First-principles data

MgSeO4 in I-4, +0.75% biaxial strain in the (001) plane / PBE0+SOC / theoretical band gap 7.06 eV
orthorhombic Ca2SrSiCl2 in Immm, orthorhombic / r²SCAN (remark: doubtful: it includes the strain energy of another functional's geometry) / ΔH_f -1.60 eV atom⁻¹
SrCu5 in F-43m, on the lattice of SrAu5 / PET-OMAD-S (machine-learned potential) (remark: without LO-TO splitting) / top zone-centre optical mode 120 1/cm
rhombohedral Hf5Ti2C7 in R3m, rhombohedral / r²SCAN+SOC / average electron effective mass 0.50 m_e
ScPdCu2Ni2 in Imm2 / GGA-PBEsol / bulk modulus 171 GPa
tetragonal Pd3NiPt4Si4 in I-42m, tetragonal / r²SCAN / ΔH_f -0.61 eV atom⁻¹
tetragonal MgCsSb in P4/nmm, tetragonal / DFT-LDA / softest optical mode frequency at q = 0 (negative if unstable) 54.23 1/cm
cubic SnCoMn2 in F-43m, cubic, +1% (111) biaxial strain / WC (remark: doubtful: the run may have ended in a false, metastable or unconverged electronic or spin state) / net magnetic moment μ 1.93 Bohr magnetons per atom; vs measured: unstrained SnCoMn2 (F-43m): saturation moment per atom 0.745 μB (polycrystal, 5 K, SQUID)
cubic WLaBaNaO6 in F-43m, cubic / r²SCAN / mass per unit volume 6.121 g/cc / average nearest-neighbor distance ⟨d_NN⟩ 2.192 angstrom / unit-cell edge length a 8.565 angstrom / mean La-site bond distance (CN = 6) 2.355 angstrom
tetragonal AlAgSiS4 in I-4, tetragonal, +0.5% (001) biaxial strain / GGA-PBEsol / atomic volume 21.4 Å³ per atom
bixbyite indium oxide in Ia-3, cubic, -1.5% (111) biaxial strain / PET-MAD-S 1.6+D3(BJ) (machine-learned potential) / atomic volume 12.8 Å³ per atom; vs measured: unstrained In2O3 (Ia-3): volume 12.94 Å³/atom (diffraction)
monoclinic InAgAu4 in C2/m, monoclinic, ε_[001] = +0.8%, uniaxial / DFT-LDA / atomic volume 17.2 Å³ per atom